Q: What does PBEsol give for the Au5Mn2 (100) surface (space group C2/m) (9.0 Å thick film)?
A: The workfunction is 4.7 eV.

Q: What does revPBE give for the Fe2YSi2 (100) surface (space group I4/mmm) (3.9 Å thick film) (remark: doubtful)?
A: The workfunction is 4.2 eV.

Q: What does r2SCAN give for the CrNbGe (10-10) surface (space group P-62m) (17.4 Å thick film) (remark: doubtful)?
A: The workfunction is 4.3 eV.

Task: estimate the PBE+D3(BJ) result for a two-dimensional structure of 3R-tantalum disulfide (N = 2 layers).
Answer: workfunction 6.0 eV
In experiments on TaS2 (P63/mmc), the work function is 5.6 eV.

Q: What does PBE give for a (110) thin film of WNi (around 9 angstroms thick, outermost tungsten swapped out for ruthenium)?
A: The workfunction is 4.7 eV.

Q: What does PBEsol give for the TiMo (110) surface (space group Pm-3m) (8.8 Å thick film)?
A: The workfunction is 4.6 eV.

Task: estimate the PBEsol result for the NiPtV (010) surface (space group Imm2) (3.7 Å thick film).
Answer: workfunction 4.8 eV

Q: What does PBEsol give for the Co3Mn (111) surface (space group Pm-3m) (7.9 Å thick film) (remark: doubtful)?
A: The workfunction is 5.3 eV.